Crystal & Space group & Case & Method & Remark & Result & expt. \\
\hline
Fr2TlAlF6 & #225 & germanium atom occupying an aluminum lattice site, 25% Ge & HSE06 & - & theoretical largest gap near EF 4.177 eV; theoretical E_gap (HOMO-LUMO) 0.000 eV & - \\
CrRu2Zn & P4/mmm & (110) surface, 6.1 Å film & PBEsol & - & vacuum work function 4.87 eV & - \\
Ni2Ge & P63/mmc & Ga substituting for Ge, 1 in 12 & PBEsol & - & ΔE_sub -0.22 eV & - \\
Ca2Pd6Ge3 & P-62m & (10-10) surface, 18.9 Å film & HSE06 & - & theoretical electronic band gap 0.00 eV & - \\
LaRh2PtB & P4/mmm & neutral Pt vacancy, 30-atom cell & r2SCAN & - & average nearest-neighbor outward relaxation at the defect site -0.172 Å; largest atomic shift in the host crystal 0.190 Å & - \\
NbVO5 & #11 & (010) slab, 5.5 Å film & HSE06 & - & ionization energy 8.30 eV & - \\
CeAu4ZnGa & #119 & - & r2SCAN & doubtful: the cells may be in different spin or electronic states, so their differences needn't come from the stated change & DOS within ~0.4 eV of EF 0.756 states/eV per atom; spin polarization near the Fermi level 52.66 % & - \\
V2Pt2S3Se5 & #1 & antimony atom occupying a vanadium lattice site (next to 3 S and 3 Se), 1 in 4 & BEEF-vdW & doubtful: it includes the strain energy of another functional's geometry & ΔE_sub 1.95 eV & - \\
YTaN2O & #26 & lutetium atom occupying an yttrium lattice site (next to 6 N and 2 O), 1 in 8 & HSE06 & - & theoretical largest gap near EF 2.436 eV; theoretical E_gap (HOMO-LUMO) 2.436 eV & undoped YTaN2O (alloy, Pnma): band gap 2.1 eV (diffuse reflectance) \\
Cu2PdSn & #31 & - & r2SCAN & - & unit-cell edge length a 4.405 Å; unit cell dimension b 4.849 Å; lattice parameter c 5.506 Å & - \\
MnIrCl6 & #5 & free-standing 2D crystal, 1 layer & rev-vdW-DF2 & - & maximum atom-resolved spin moment 3.740 Bohr magnetons & - \\
V2MoPd & #123 & - & r2SCAN+SOC & - & DOS within ~0.2 eV of EF 1.127 states/eV per atom; Fermi-surface average of vF 2.837 10⁵ m/s & - \\
ZrNbAl4 & F-43m & neutral Nb vacancy, 24-atom cell & PBEsol & - & DOS within ~0.4 eV of EF 0.529 states/eV per atom & - \\
HfZr3Bi4 & #59 & arsenic atom occupying a bismuth lattice site (site 1 of 3), 1 in 16 & r2SCAN+rVV10 & - & ΔE_sub -1.36 eV & - \\
LaAu2ZnGa & #119 & (100) slab, 8.6 Å film & r2SCAN & - & surface energy γ 1.10 J/m^2 & - \\
VO2 & #61 & - & r2SCAN & - & crystal density 4.510 g cm⁻³; average nearest-neighbour interatomic distance 1.790 Å; unit-cell edge length a 5.089 Å; unit cell dimension b 9.042 Å; lattice parameter c 5.309 Å; mean separation ⟨d⟩ between vanadium and its 6 closest neighbors 1.932 Å & VO2 (P21/c): density 4.65 g/cm³ \\